DFT results

At the r2SCAN meta-GGA level, a neutral As-on-Ga antisite (site 3 of 3) in GaAlAs2 (space group Cm) (36-atom cell) shows a mean radial displacement of the defect's first coordination shell (positive outward) of 0.135 angstrom and a maximum host-atom displacement of 0.144 angstrom.

According to rev-vdW-DF2, a 2D slab of monoclinic TaSnS4 (space group P2/m) (2-layer stack) has a work function of 6.0 eV.

At the HSE06@PBE level, the (110) surface of LiAsSe2 (space group C2/m) (10.8 Å film) shows a calculated band gap of 0.9 eV. In experiments on bulk LiAsSe2 (Cc), the band gap is 1.11 eV (powder).

At the r2SCAN meta-GGA level, the trigonal Al2InGa3Sb6 (10-10) surface (space group P31m) (13.1 Å thick) shows a calculated band gap of 1.0 eV.

At the HSE06@PBE level, a neutral interstitial H atom (H_i) in rhombohedral Pb2HfZrO6 (space group R3m) (simulation box of 30 atoms) shows a calculated E_LUMO − E_HOMO of 1.046 eV, a net μ_spin per cell of 1 Bohr magnetons and a largest on-site spin moment of 0.153 Bohr magnetons.

According to PBE+D3(BJ), a 2D slab of rhombohedral BiSbSe2Te (space group R-3m) (2-layer stack) has a conduction-band effective mass of 0.10 m0.

At the rev-vdW-DF2 level, Br substituting for Se (Br_Se) in hexagonal HfReS2Se2 (space group P-6m2) ((0001) biaxial strain ε∥ = +2.4% (ordered-cell indexing), 1 of 8 sublattice sites) shows a cell length a of 3.525 angstrom, a c of 12.32 angstrom, a mean dopant–neighbour distance over the 3 closest atoms of 2.771 angstrom and a per-atom volume change ΔV/V0 of 0.513 %.

At the r2SCAN meta-GGA level, P substituting for Ge (P_Ge) in orthorhombic Si4C3Ge (space group Amm2) (sublattice concentration 1/4) shows a cell length a of 3.248 angstrom, a b-axis lattice constant of 6.607 angstrom, a c of 9.313 angstrom, a mean dopant–neighbour distance over the 4 closest atoms of 2.163 angstrom and a per-atom volume change ΔV/V0 of -0.848 %.

At the DFT (PBEsol) level, a neutral Mn-site vacancy (V_Mn) in pyrochlore Y2Mn2O7 (simulation box of 44 atoms) shows a net μ_spin per cell of 17 Bohr magnetons and a largest on-site spin moment of 2.271 Bohr magnetons.

According to r2SCAN meta-GGA, monoclinic Pb2SeTe (space group Cm) has a formation energy of -0.6 eV atom⁻¹.

At the DFT (PBEsol) level, a neutral Te-on-Se antisite in a sheet of SbInSeTe2 (35-atom cell) (remark: doubtful) shows a conduction band minimum below the vacuum level of 4.4 eV.

According to vdW-DF, the (001) surface of ZnWO4 (space group P2/c) (10.0 Å film) has a conduction band minimum below the vacuum level of 4.5 eV.